| Compound | Symmetry | Case | Method | Remark | Atomic volume [Å³ per atom] | observed |
|---|---|---|---|---|---|---|
| SbGaSe2Te | R3m, rhombohedral | - | HSE06+D3 | - | 28.3 | - |
| AgCuP2N4 | P2221, orthorhombic | periodic 2/2 multilayer | DFT (r2SCAN) | - | 10.3 | - |
| Co2Ni3Pt3Al4 | Pc | 2 + 2 superlattice | PET-OMat-S (machine-learned potential) | - | 13.1 | - |
| SnRh3 | Pm-3m, cubic | - | PET-OMAD-S (machine-learned potential) | - | 14.9 | - |
| Cd5Ag | P4/mmm, tetragonal | - | DFT (r2SCAN) | - | 20.8 | - |
| NiTlCsSe2 | Imm2, orthorhombic | - | hybrid DFT (HSE06) | - | 29.8 | - |
| GaZnTi4N2 | P-6m2, hexagonal | periodic 1/1 multilayer | SOGGA | - | 12.6 | - |
| AlCd2Rh4Ti | P4/mmm, tetragonal | - | DFT (PBEsol) | - | 14.8 | - |
| Co2TeSeS2 | Pm, monoclinic | periodic 1/1 multilayer | BEEF-vdW | doubtful: the cells may be in different spin or electronic states, so their differences needn't come from the stated change | 17.2 | - |
| SnPb2MgSe2S2 | Cm, monoclinic | periodic 1/1 multilayer | MACE-MPA-0 (machine-learned potential) | - | 25.8 | - |
| monteponite (CdO) | - | - | PBEsol+D3(BJ) | - | 12.6 | volume 12.94 Å³/atom (diffraction) |
| GaAg2RuSc4 | R-3m, rhombohedral | - | DFT (PBEsol) | - | 18.1 | - |
| PbAuY2 | P21/m, monoclinic | - | DFT (PBEsol) | - | 25.7 | - |
| C15 V2Ta | - | - | PET-MAD-S 1.6 (machine-learned potential) | - | 14.9 | volume 15.29 Å³/atom (diffraction) |
| Ga2InAsPSb | Pmn21, orthorhombic | periodic 2/2 multilayer | PET-MAD-S 1.6 (machine-learned potential) | - | 25.4 | - |
| HfInN2 | P4/mmm | 1 + 1 superlattice | PET-OMat-S (machine-learned potential) | - | 12.6 | - |
| Nb2LaSi2C | P4/mmm, tetragonal | - | MACE-MPA-0 (machine-learned potential) | - | 17.7 | - |
| Ag2O3 | Fdd2, orthorhombic | - | MACE-MPA-0+D3(BJ) (machine-learned potential) | - | 12.8 | volume 12.36 Å³/atom (diffraction) |
| HgAgNi8Hf2 | P-4m2, tetragonal | periodic 1/1 multilayer | PET-OMat-S (machine-learned potential) | - | 13.3 | - |
| CoSi | Pmmn, orthorhombic | - | DFT (PBEsol) | - | 10.9 | - |
| Al3Ni2 | I4/mmm, tetragonal | - | DFT (PBEsol) | - | 12.5 | - |
| Pd2Te | P63/mmc | - | hybrid DFT (HSE06) | - | 19.3 | - |
| HfZrGa2Sn4 | Cmmm | 1 + 1 superlattice | PET-OMAD-S (machine-learned potential) | - | 20.8 | - |
| Bi2LuYO8 | C2, monoclinic | periodic 1/1 multilayer | hybrid DFT (HSE06) | - | 12.9 | - |
| In2Pt | Fm-3m, cubic | - | HSE12s | - | 21.8 | volume 21.48 Å³/atom (diffraction) |
| NiPtGe | P4/nmm, tetragonal | - | DFT (r2SCAN) | - | 13.6 | - |
| theta-TaN | P-6m2 | - | TPSS | - | 10.9 | volume 10.78 Å³/atom (diffraction) |
| SnNi2Gd2Ge | P-6m2, hexagonal | periodic 1/1 multilayer | DFT (PBEsol) | - | 19.2 | - |
| MoV2HfN2 | Imm2, orthorhombic | - | DFT (r2SCAN) | - | 11.9 | - |
| SnInCu6 | P4/nmm, tetragonal | periodic 2/2 multilayer | vdW-DF3-opt1 | - | 13.8 | - |
| InSH | Pm | - | DFT-LDA | - | 20.4 | - |
| Cd6YLa | P4/mmm, tetragonal | periodic 3/3 multilayer | PET-OMAD-S (machine-learned potential) | - | 23.3 | - |